With rigid-ion Morse (force field), we obtain for BaZrO3 (space group I4/mcm) (remark: doubtful) a cell volume per atom of 14.8 Å^3/atom. In experiments on BaZrO3 (Pm-3m), the volume is 14.73 Å³/atom (diffraction).
With r2SCAN, we obtain for cubic cesium calcium chloride a cell volume per atom of 31.7 Å^3/atom.
With HSEsol+SOC, we obtain for HfTiBS (space group P63mc, no. 186) a cell volume per atom of 14.1 Å^3/atom.
Calculations on ordered Hf2Ge0.5Si0.5 (space group I422, no. 97) with PET-MAD-S 1.6 (machine-learned potential) yield a cell volume per atom of 18.8 Å^3/atom.
With PBEsol, we obtain for Mg6La4LiAg intermetallic (space group Fmm2, no. 42) a cell volume per atom of 26.2 Å^3/atom.
With r2SCAN, we obtain for the silver tantalum sulfide AgTaS3 (space group Cmcm, no. 63) a cell volume per atom of 18.6 Å^3/atom. When it is measured, the volume is 18.39 Å³/atom (diffraction).
Calculations on HfTiZn intermetallic (space group P4/nmm, no. 129) with MACE-MPA-0 (machine-learned potential) yield a cell volume per atom of 18.1 Å^3/atom.
Calculations on In2Ga2Se2STe (space group Cm, no. 8) with LDA yield a cell volume per atom of 26.5 Å^3/atom.
With r2SCAN, we obtain for Zr2Te (space group P-3m1) a cell volume per atom of 24.8 Å^3/atom.
Calculations on Cd2GeSe4 (space group I-42m) (+0.8% biaxial strain in the (001) plane) with LDA yield a cell volume per atom of 26.4 Å^3/atom.
With TPSS, we obtain for CaYNO (space group P4/mmm, no. 123) a cell volume per atom of 14.4 Å^3/atom.
With HSE06, we obtain for RhNi3Zn4 (space group P4/mmm) a cell volume per atom of 12.2 Å^3/atom.